Task: estimate the r2SCAN meta-GGA result for a (110)-oriented zinc blende BeS surface [F$\bar{4}$3m, #216] (slab thickness = 15.5 Å).
Answer: ionization potential 6.74 eV

Task: estimate the r2SCAN+rVV10 result for a sheet of BiSbSeTe2 [C2/m] (2 layers).
Answer: ionization potential 5.06 eV

Task: estimate the PBE+D3(BJ) result for a two-dimensional structure of monoclinic BiSb$_{3}$Te$_{6}$ [Cm, #8] (2L).
Answer: ionization potential 4.72 eV

Q: What does LAK give for a (100)-oriented rutile GeO$_{2}$ surface [P4$_{2}$/mnm, #136] (slab thickness = 11.2 Å)?
A: The ionization potential is 8.95 eV.

Task: estimate the HSE06@PBE result for a (10$\bar{1}$0)-oriented wurtzite AlN surface (slab thickness = 8.1 Å).
Answer: ionization potential 6.55 eV
In the lab, AlN (P63mc) shows an ionisation energy of 9.5 eV (air-exposed epitaxial film, unchanged after sputter and anneal, synchrotron ARUPS).

Q: What does DFT (PBE) give for a (11$\bar{2}$0)-oriented trigonal AlInPAs surface [P3m1, #156] (slab thickness = 10.3 Å)?
A: The ionization potential is 5.13 eV.

Task: estimate the PBE0@PBE result for a (001)-oriented orthorhombic HfO$_{2}$ surface [Pbca, #61] (slab thickness = 10.1 Å).
Answer: ionization potential 8.82 eV

Task: estimate the LAK result for a (001)-oriented tetragonal Li$_{4}$NF surface [I4$_{1}$/a, #88] (slab thickness = 7.4 Å).
Answer: ionization potential 2.57 eV

Task: estimate the PW91 result for a (110)-oriented tetragonal SrBaO$_{2}$ surface [P4/mmm, #123] (slab thickness = 10.7 Å).
Answer: ionization potential 3.06 eV

Q: What does DFT (PBE) give for a (001)-oriented cubic SnS$_{2}$ surface [Fd$\bar{3}$m, #227] (slab thickness = 10.6 Å)?
A: The ionization potential is 6.00 eV.
Experimentally, SnS2 (2H polytype, hexagonal layered, P-3m1) has an ionisation energy of 6.44 eV (single crystal, (001) face, 300 K, XPS valence band and secondary electron cut-off).

Q: What does DFT (PBE) give for a (11$\bar{2}$0)-oriented ferroelectric TaLiO$_{3}$ surface (slab thickness = 5.1 Å)?
A: The ionization potential is 6.23 eV.

Task: estimate the r2SCAN meta-GGA result for a (100)-oriented tetragonal AlGa$_{2}$Sb$_{3}$ surface [I$\bar{4}$m2, #119] (slab thickness = 8.8 Å).
Answer: ionization potential 4.88 eV

Task: estimate the PBE+D3(BJ) result for a two-dimensional structure of monoclinic MoW$_{2}$S$_{6}$ [Cm, #8] (2L) (remark: doubtful).
Answer: ionization potential 5.25 eV

Task: estimate the DFT (PBE) result for the (11-20) surface of GaAl2As3 [P3m1] (8.0 Å film).
Answer: ionization potential 5.12 eV

Task: estimate the DFT (PBEsol) result for a (100)-oriented film of Al$_{2}$Ga$_{2}$P$_{3}$Cl$_{3}$ (thickness ≈ 10 Å, indices referred to the ordered cell, Sb substituted for the outermost P).
Answer: ionization potential 5.08 eV

Task: estimate the optB88-vdW result for a two-dimensional structure of monoclinic Ga$_{5}$InTe$_{6}$ [Cm, #8] (1L).
Answer: ionization potential 5.12 eV

Task: estimate the DFT (PBEsol) result for a (110)-oriented tetragonal In$_{2}$Sc$_{3}$N$_{5}$ surface [I4/mmm, #139] (slab thickness = 9.1 Å).
Answer: ionization potential 4.16 eV

Q: What does revTPSS give for a (010)-oriented orthorhombic Y$_{2}$InSc$_{2}$N$_{5}$ surface [Immm, #71] (slab thickness = 9.3 Å)?
A: The ionization potential is 3.59 eV.

Q: What does HSE06 hybrid DFT give for a two-dimensional structure of rhombohedral Sb$_{2}$Te$_{3}$ [R$\bar{3}$m, #166] (2L)?
A: The ionization potential is 4.82 eV.

Q: What does DFT (PBE) give for a two-dimensional structure of Sb$_{4}$Se$_{5}$S?
A: The ionization potential is 5.22 eV.

Q: What does r2SCAN+D3(BJ)-ATM give for a sheet of MoSeTe [Pnma] (3 layers)?
A: The ionization potential is 5.05 eV.

Q: What does PBE+D3 give for a (100)-oriented tetragonal Al$_{3}$PAs$_{2}$ surface [I$\bar{4}$m2, #119] (slab thickness = 5.9 Å)?
A: The ionization potential is 5.40 eV.

Task: estimate the DFT-LDA result for the (100) surface of Ga4AlP2As3 [I-4m2] (5.9 Å film).
Answer: ionization potential 5.32 eV

Q: What does HSE06@PBE give for a (11$\bar{2}$0)-oriented trigonal ZnHgS$_{2}$ surface [P3m1, #156] (slab thickness = 7.9 Å)?
A: The ionization potential is 6.58 eV.

Task: estimate the DFT (PBE) result for a (11$\bar{2}$0)-oriented rhombohedral Ba$_{2}$PCl surface [R$\bar{3}$m, #166] (slab thickness = 9.2 Å).
Answer: ionization potential 2.40 eV

Task: estimate the PBE+D3(BJ) result for a (11$\bar{2}$0)-oriented rhombohedral Zn$_{3}$Cd$_{2}$S$_{5}$ surface [R3m, #160] (slab thickness = 3.9 Å).
Answer: ionization potential 6.10 eV

Task: estimate the PBE+D3 result for a two-dimensional structure of monoclinic Sn$_{2}$SSe$_{3}$ [Pm, #6] (1L) (remark: doubtful).
Answer: ionization potential 6.42 eV

Task: estimate the TPSS result for a (11$\bar{2}$0)-oriented film of PtK$_{2}$C$_{2}$ (thickness ≈ 10 Å, indices referred to the ordered cell, Rb substituted for the outermost K).
Answer: ionization potential 1.84 eV

Task: estimate the HSE06@PBE result for a (001)-oriented cubic SnOS surface [P2$_{1}$3, #198] (slab thickness = 11.5 Å).
Answer: ionization potential 7.00 eV

Task: estimate the r2SCAN meta-GGA result for a (11$\bar{2}$0)-oriented rhombohedral AlGa$_{2}$In$_{2}$Sb$_{5}$ surface [R3m, #160] (slab thickness = 6.8 Å).
Answer: ionization potential 4.89 eV

Task: estimate the RPBE result for a (10$\bar{1}$0)-oriented wurtzite InAs surface [P6$_{3}$mc, #186] (slab thickness = 15.1 Å).
Answer: ionization potential 4.68 eV
Experiment gives InAs (F-43m) an ionisation energy of 5.3 eV (photoemission threshold).

Q: What does DFT (PBE) give for the (11-20) surface of GaAlBAs3 [P3m1] (7.7 Å film)?
A: The ionization potential is 5.08 eV.